Computed values

crystal  functional  static dielectric constant  measured
o-TbMnO₃  r²SCAN+D3, with HSE06's ε∞  16.9  static permittivity = 16.27 (single crystal, along a, 300 K, infrared reflectivity)